| Crystal | Symmetry | System | Method | Remark | Result | measured |
|---|---|---|---|---|---|---|
| FePtNi2(11-20) surface | P-6m2, hexagonal | slab thickness = 5.3 Å | EAM (force field) | - | surface energy per unit area 2.24 J/m2 | - |
| LiMnAs(100) surface | P4/nmm, tetragonal | slab thickness = 5.7 Å | DFT-PBE | not the ground state | net magnetization 0.87 μ_B/atom | - |
| AgTcO4 | I4_1/a, tetragonal | neutral silver vacancy defect, calculated in a cell of 24 atoms | DFT-PBEsol | - | total spin magnetic moment of the cell 0.996 μB; maximum spin magnetic moment on a single atom 0.193 μB | - |
| spinel CdGa2O4 | Fd-3m | - | revPBE | - | computed energy gap 1.96 eV | band gap 3.5 eV (powder, diffuse reflectance) |
| CoNiSi4(101) surface | P4/mmm, tetragonal | slab thickness = 6.2 Å | DFT-PBEsol | - | mean distance to the closest neighbouring atom 2.274 Å; film thickness (nucleus to nucleus) 4.445 Å; shortest nearest-neighbor distance 2.251 Å | - |
| HfTa2C3(001) surface | Immm, orthorhombic | slab thickness = 4.8 Å | DFT-PBE | - | mean distance to the closest neighbouring atom 2.210 Å; film thickness (nucleus to nucleus) 3.301 Å; shortest nearest-neighbor distance 2.149 Å | - |
| WTiSi2 | P-6m2 | - | DFT (LDA) | doubtful: it includes the strain energy of another functional's geometry | formation energy -0.33 eV atom⁻¹ | - |
| ZrSiC2 | P3m1 | V substituting for Si (site 2 of 2), 1 in 8 | DFT-r2SCAN | - | computed widest band gap in the vicinity of the Fermi level 1.194 eV; computed energy of the lowest unoccupied state relative to the highest occupied state 0.000 eV | - |
| Pb3S2Se | I4/mmm | (110) surface, 6.0 Å film | PBE0@PBE | - | EA 2.40 eV | - |
| β-CdH2O2 | - | ultrathin sheet, thickness of 4 layers | HSE06@PBE | - | computed minimum direct energy gap 3.510 eV | - |
| W2GeSi3 | Amm2, orthorhombic | - | AM05 | doubtful | electronic density of states near the Fermi level (within about 0.2 eV) 0.115 states/eV per atom | - |
| Ga3NPAs | P3m1, trigonal | tellurium-on-phosphorus substitution, 1 of 4 replaced | PET-MAD-S 1.6 (machine-learned potential) | - | substitution energy 0.99 eV | - |
| Ge2Sb2S5 | P-3m1, trigonal | ultrathin sheet, thickness of 2 layers | r²SCAN+rVV10 | - | EA 4.79 eV | - |
| HfZrSiGeO8 | I-4, tetragonal | - | revPBE | doubtful: it includes the strain energy of another functional's geometry | enthalpy of mixing ΔH_mix from the I-4 end members HfZrGe2O8 and HfZrSi2O8 5.378 meV atom⁻¹ | - |
| GaS | - | arsenic-on-sulfur substitution in a sheet, doped with 5.56% arsenic, biaxially strained in-plane by +1.2% | DFT-PBE | - | EA 5.70 eV | - |
| TaSbO5 | Pm, monoclinic | - | PBE0 | - | computed energy gap 3.90 eV | - |